compound, symmetry, functional, remark, result, lab value
hexagonal ReB2, P63/mmc, r2SCANh, -, B0 365 GPa, "bulk modulus = 383 GPa (hexagonal ReB2 type, 295 K, resonant ultrasound spectroscopy)"
Ni3(BO3)2, Pnnm, GGA-PBE, in its own antiferromagnetic order, net spin moment 0.00 Bohr magnetons per atom, -
MoBr3, Pmmn, r²SCAN, -, formation energy from the elements -0.80 eV/atom, "MoBr3 (phase not stated): formation enthalpy = -283.7 kJ/mol, or -0.7351 eV/atom (298.15 K, equilibrium measurements)"
zinc-blende InSb, F-43m, "r2SCAN+rVV10, at 300 K with vibrations", -, cell volume per atom 34.9 Å3/atom, volume = 34.12 Å³/atom (diffraction)
CuH, P63mc, vdW-DF3-opt2, -, modulus of elasticity in shear (isotropic) 32.9 GPa; polycrystalline Young's modulus E 89.9 GPa; isotropic Poisson's ratio 0.366; elastic tensor component C11 157 GPa; elastic tensor component C12 91.9 GPa; elastic tensor component C13 89.4 GPa, -
tetragonal Co₂B, "I4/mcm, No. 140", PBE+D3, -, cell volume per atom 8.4 Å3/atom, volume = 8.85 Å³/atom (diffraction)
hcp Cd, -, "r2SCAN, Reuss's bound, as under hydrostatic pressure", -, B0 41 GPa, bulk modulus = 46.7 GPa (300 K)
cubic NiO, "Fm3̄m, No. 225", revTPSS, -, spin contribution to the Ni magnetic moment 1.46 Bohr magnetons, "ordered moment = 2.2 μB (for Ni, 300 K, magnetic X-ray scattering)"
orthorhombic EuZnGeS₄, "Fddd, No. 70", PBE+D3, -, spin contribution to the Eu magnetic moment 6.70 Bohr magnetons, -
CeRu4P12, Im-3, vdW-DF3-opt2, -, net spin moment 0.00 Bohr magnetons per atom, -
rhombohedral Cr₂(SO₄)₃, "R3̄, No. 148", LAK, in its own antiferromagnetic order, net spin moment 0.00 Bohr magnetons per atom, -
orthorhombic Na₂ZnSn₂S₆, "Fdd2, No. 43", vdW-DF2, -, formation energy from the elements -0.80 eV/atom, -
rutile MgF₂, -, "PET-OMat (a learned potential that was trained on PBE), at its own relaxed structure and not DFT's", -, cell volume per atom 11.4 Å3/atom, volume = 10.73 Å³/atom (diffraction)
SeO2, P42/mbc, r2SCANh, -, formation energy from the elements -0.68 eV/atom, formation enthalpy = -230 kJ/mol (298 K)
CsSmCdSe3, Cmcm, PBE+D3, -, cell volume per atom 31.7 Å3/atom, "volume = 31.66 Å³/atom (153 K, diffraction)"
Nb, -, SCAN, -, net spin moment 0.00 Bohr magnetons per atom, -